Crystal & Space group & Method & Result & observed \\
\hline
spinel ZnGa2O4 & Fd-3m & PBE+D3 & bulk modulus 177 GPa & bulk modulus 233 GPa (spinel) \\
forsterite (dimagnesium silicate) & Pnma & optB86b-vdW & formation energy -2.99 eV/atom & formation enthalpy -2173 kJ/mol (forsterite, 298.15 K) \\
CeNiC2 & Amm2 & RPBE & lattice constant a 3.869 Å; lattice constant b 4.569 Å; lattice constant c 6.070 Å & a = 3.874, b = 4.546, c = 6.159 Å (orthorhombic Amm2, 293 K, single crystal XRD, on the paper's own axes) \\
niobium iron antimonide half-Heusler & - & RPBE & isotropic shear modulus 77.3 GPa; isotropic Young's modulus 199 GPa; isotropic Poisson's ratio 0.289; elastic constant C11 296 GPa; elastic constant C12 87.8 GPa; elastic constant C13 87.8 GPa & - \\
orthorhombic lithium copper vanadate (LiCuVO$_{4}$) & Imma & B3LYP & volume 10.8 Å³/atom & volume 10.26 Å³/atom (diffraction) \\
triclinic tetravanadium heptoxide (V$_{4}$O$_{7}$) & P-1 & BLYP & formation energy -2.47 eV/atom & formation enthalpy -2657 kJ/mol (298 K) \\
monoclinic Pb$_{4}$(BO$_{3}$)$_{2}$(SO$_{4}$) & P2$_{1}$/c & optB88-vdW & lattice constant a 6.946 Å; lattice constant b 16.024 Å; lattice constant c 9.661 Å; cell angle β 110.36 degrees & - \\
hcp rhenium & - & hybrid DFT (HSE06) & isotropic shear modulus 193 GPa; isotropic Young's modulus 500 GPa; isotropic Poisson's ratio 0.294; elastic constant C11 708 GPa; elastic constant C12 281 GPa; elastic constant C13 228 GPa & shear modulus 178 GPa (hexagonal), Young's modulus 466 GPa (hcp), Poisson's ratio 0.26 (hexagonal, polycrystal, derived from measured elastic moduli), C11 618.2 GPa (hexagonal, single crystal, 298 K), C12 273 GPa (single crystal), C13 206 GPa (single crystal, 298 K, adiabatic) \\